DFT results

We ran HSE06 on BeP2O4F4 (No. 92) and found that its computed band gap is 8.3 eV.

When barium strontium sulfide (BaSrS4) (No. 12) is calculated with r2SCAN+rVV10, the net moment is 0.0 μB/atom.

We ran r2SCAN+rVV10 on wurtzite LiBr and found that its energy of formation is -1.7 eV/atom. In experiments on LiBr (NaCl type, Fm-3m), the formation enthalpy is -83.9 kcal/mol (298 K).

We ran r²SCAN on ScCuAg intermetallic (No. 129) and found that its net moment is 0.0 μB/atom.

When thallium hafnium tantalum oxide (TlHf2TaO8) (No. 1) is calculated with r²SCAN, the energy of formation is -2.9 eV/atom.

When Ta3Os intermetallic (No. 225) is calculated with PBE, the energy of formation is -0.3 eV/atom.

We ran DD-r2SCANH with spin-orbit coupling on cesium calcium fluoride (Cs2CaF4) (No. 139) and found that its excess of the least direct gap over the band gap by DD-r2SCANH is 0.14 eV.

When KZr2AsTe2 (No. 194) is calculated with r²SCAN, the net moment is 0.0 μB/atom.

We ran r²SCAN on sodium aluminum fluoride (Na3AlF6) (No. 225) and found that its volume is 12 Å³/atom. Experimentally, Na3AlF6 (P21/c) has a volume of 11.75 Å³/atom (diffraction).

We ran r²SCAN on LiCeIr intermetallic (No. 62) and found that its volume is 19 Å³/atom.

When TiFeAlC (P4/nmm) is calculated with r²SCAN, the net moment is 0.0 μB/atom.

When silver bromide (Ag2Br3) (No. 2) is calculated with HSEsol, the net moment is 0.0 μB/atom.

When RbPaF6 (Cmme) is calculated with r2SCAN+rVV10, the density is 5.12 g/cm³ and the cohesive energy is 5.54 eV/atom.

When cubic perovskite AgNiF3 (start: r²SCAN) is calculated with spin-polarised G₀W₀@r2SCAN (with PBE+U's spin-orbit coupling added), the band gap by G0W0 from r2SCAN with spin-orbit coupling is 3.39 eV, the splitting of the conduction edge between the spins by G0W0 from r2SCAN with spin-orbit coupling is 0.00 eV and the margin from the conduction edge up to the lowest empty d level by G0W0 from r2SCAN with spin-orbit coupling is 2.70 eV.

When H4P3O2Cl7 (No. 1) is calculated with r2SCAN+D4, the volume is 21 Å³/atom.

When O3-NaCrO2 (No. 166) (double counting: following, kelvin: 600) is calculated with PBEsol+DMFT at 600 K, the magnetic ions' share of the states at the poorer edge of the gap by DMFT, taken as 0 if there is no gap or a wide band sets it is 80 %.